crystal & symmetry & theory & a [angstrom] & lattice constant c [angstrom] & measured \\
\hline
Na₂SrGeS₄ & R3c & r2SCAN-L & 23.558 & 6.926 & a = 23.543, c = 6.946 Å (296 K, diffraction) \\